[MACE-MPA-0 (machine-learned potential)] orthorhombic Zr4AlIn (Amm2): atomic volume = 21.4 A^3/atom
[r²SCAN] TaNi3 (P63/mmc): atomic volume = 12.0 A^3/atom; vs lab value: TaNi3 (Pmmn): volume 12.34 Å³/atom (diffraction)
[r²SCAN+D3(BJ)] orthorhombic PuI3 (Cmcm): atomic volume = 37.5 A^3/atom
[GGA-PBEsol] orthorhombic CrCo (Pmma): atomic volume = 10.4 A^3/atom
[r²SCAN+rVV10] cubic K2NiF6 (Fm-3m): atomic volume = 13.9 A^3/atom
[MACE-MPA-0 (machine-learned potential)] monoclinic WMoSiGe3 (Cm): atomic volume = 15.0 A^3/atom
[GGA-PBEsol] LaYPdCu (F-43m): atomic volume = 22.1 A^3/atom
[GGA-PBEsol] monoclinic La4PdRh3 (Cm): atomic volume = 23.1 A^3/atom
[Stillinger-Weber (force field)] monoclinic Cd8Zn2S2Te5Se3 (C2): atomic volume = 29.0 A^3/atom
[r²SCAN] Ir3Co4 (I4/mmm): atomic volume = 12.5 A^3/atom
[r²SCAN] delta-TiH2: atomic volume = 7.1 A^3/atom; vs lab value: volume 7.42 Å³/atom (diffraction)
[HSE] RbMgCrF6 (P312): atomic volume = 16.3 A^3/atom